Computed values

AsBeK₄P (R3m) was studied in DFT-PBE, where its volume equals 33.7 Å³/atom.
Within PBE+D3(BJ), Ca₂F₆Sr (C2/m) is found to have a volume of 14.6 Å³/atom.
SnGe2Si9 (Cm) was studied in DFT-PBEsol, where its volume equals 21.5 Å³/atom.
CdO (cadmium oxide) (Fm3̄m) was studied in DFT-PBE, where its volume equals 13.7 Å³/atom. When CdO (Fm-3m) is measured, the volume is 12.94 Å³/atom (diffraction).
Within DFT-PBEsol, RbPbI₃ (rubidium lead iodide) (Pnma) is found to have a volume of 41.9 Å³/atom.
P₂Se₃ (diphosphorus triselenide) (P2₁/c) was studied in PBE+D3(BJ), where its volume equals 23.1 Å³/atom.
pyrite-type ruthenium diselenide was studied in PET-OMat-S (machine-learned potential), where its volume equals 18.0 Å³/atom. Experimentally, RuSe2 (Pa-3) has a volume of 17.42 Å³/atom (diffraction).
AsGaInN (R3m) was studied in DFT-PBE, where its volume equals 19.8 Å³/atom.
AuCd (R3̄m) was studied in AM05, where its volume equals 18.0 Å³/atom. Experimentally, AuCd (Pm-3m) has a volume of 18.30 Å³/atom (diffraction).
Cd₃Cu₃P₄ (P4̄3m) was studied in SevenNet-0 (machine-learned potential), where its volume equals 19.0 Å³/atom.
ordered PbGe₀.₅Si₀.₅O₄ (C2/m) was studied in SevenNet-0 (machine-learned potential), where its volume equals 11.6 Å³/atom.
Within SevenNet-l3i5 (machine-learned potential), ordered In₀.₇₅Al₀.₁₂₅Ga₀.₁₂₅N (Cm) is found to have a volume of 14.7 Å³/atom.
BiSbSe₂Te (C2/m) was studied in PBE+D3(BJ), where its volume equals 28.9 Å³/atom.
Mo (molybdenum) (Im3̄m) was studied in r2SCAN+D3(BJ)-ATM+SOC, where its volume equals 15.5 Å³/atom. Experiment gives it a volume of 15.58 Å³/atom (diffraction).
Within PET-OMAD-S (machine-learned potential), La₄NP₃ (Pm3̄m) is found to have a volume of 25.0 Å³/atom.
ZnGeN₂ (zinc germanium nitride) (R3̄m) was studied in DFT-r2SCAN, where its volume equals 9.5 Å³/atom. As measured, ZnGeN2 (Pna21) has a volume of 11.40 Å³/atom (diffraction).
Within DFT-PBE, HgZnBiBr (P3m1) is found to have a volume of 35.4 Å³/atom.
LiNa₂O₆Rh₃ (C2/m) was studied in DFT-PBE, where its volume equals 10.7 Å³/atom.
ordered Sb₂S₁.₅Te₁.₅ (Cm) was studied in MACE-MPA-0+D3(BJ) (machine-learned potential), where its volume equals 27.3 Å³/atom.
Within rigid-ion Morse (force field), ordered CaSnSi₀.₅Ge₀.₅O₅ (C2) is found to have a volume of 12.9 Å³/atom.
Within DFT-PBE, Bi2Ta3NbGe4Sb2 (I4mm) is found to have a volume of 20.4 Å³/atom.
Within SevenNet-l3i5+D3(BJ) (machine-learned potential), GeO₆Ti₂ (C2) is found to have a volume of 16.5 Å³/atom.
AuCs₃Cu₂N₆Zr₃ (C222) was studied in MACE-MPA-0 (machine-learned potential), where its volume equals 21.1 Å³/atom.
ordered Hf₀.₇₅Zr₀.₂₅O₂ (I4̄2m) was studied in DFT-PBE, where its volume equals 11.3 Å³/atom.
GaIn₂O₆Sc (R3) was studied in SevenNet-0 (machine-learned potential), where its volume equals 12.1 Å³/atom.
CdSeO₃ (cadmium selenite) (Pnma) was studied in DFT (LDA), where its volume equals 12.6 Å³/atom. In experiments on it, the volume is 13.43 Å³/atom (298 K, diffraction).
ordered Mg₀.₅Zn₀.₅O (Cm) was studied in DFT-PBEsol, where its volume equals 11.9 Å³/atom.
Within r2SCAN+rVV10, Al₅BN₆ (P6̄2m) is found to have a volume of 11.7 Å³/atom.
Within DFT (LDA), zircon-type scandium phosphate is found to have a volume of 10.1 Å³/atom. Measurements on it find a volume of 10.43 Å³/atom (diffraction).
ordered Al₁.₅In₀.₅O₃ (R3) was studied in SevenNet-l3i5 (machine-learned potential), where its volume equals 9.7 Å³/atom.
Within DFT-PBE, chalcopyrite copper indium diselenide is found to have a volume of 26.3 Å³/atom. Experiment gives it a volume of 24.26 Å³/atom (diffraction).
Within PET-OMat-S (machine-learned potential), AlPt₆Zn (P4/mmm) is found to have a volume of 15.1 Å³/atom.